Calculated properties

crystal  space group  case  method  remark  highest optical phonon frequency at Γ [cm⁻¹]  expt.
B2 potassium bromide  -  -  optB88-vdW  without LO-TO splitting  104  KBr (Fm-3m): highest zone-centre phonon 115 cm⁻¹ (film, far-infrared transmission)
MoAl2  I4/mmm  -  PBEsol  without LO-TO splitting  320  -
rock-salt lead telluride  -  -  PBE  without LO-TO splitting  27  highest zone-centre phonon 18 cm⁻¹ (rock salt, 5 K, optical spectroscopy)
Sr2TiSnO6  P4/mmm  -  PBEsol  without LO-TO splitting  796  -
ordered ZnMnAs0.5Sb0.5  P4mm  -  PET-OMat-S (machine-learned potential)  without LO-TO splitting  212  -
ordered In0.5Ga0.5S0.5Se0.5  -  2D slab, +3% biaxial strain in its plane  PBE+D3(BJ)  without LO-TO splitting  283  -
cubic perovskite cesium lead bromide  -  +3% shear strain between [110] and [001]  CHGNet 0.3.0+D3(BJ) (machine-learned potential)  without LO-TO splitting  118  -
niobium phosphide  I4_1md  -3% biaxial strain in the (001) plane, other dimensions held  PBE  without LO-TO splitting  407  unstrained NbP (non-centrosymmetric body-centred tetragonal (NbAs type), I41md): highest zone-centre phonon 389.2 cm⁻¹ (single crystal, 300 K, polarized micro-Raman)
alpha-lithium aluminate  -  -  vdW-DF-C09  without LO-TO splitting  723  -
cubic strontium fluoride  -  +2% biaxial strain in the (110) plane, other dimensions held  LDA  without LO-TO splitting  288  unstrained SrF2 (fluorite, Fm-3m): highest zone-centre phonon 383 cm⁻¹ (300 K)
CuPt-ordered In0.5Ga0.5Sb  -  -  PET-OMat-S (machine-learned potential)  without LO-TO splitting  193  -
1T-SnSe2  P-3m1  +2% biaxial strain in the (0001) plane  PBE+D3(BJ)  without LO-TO splitting  230  -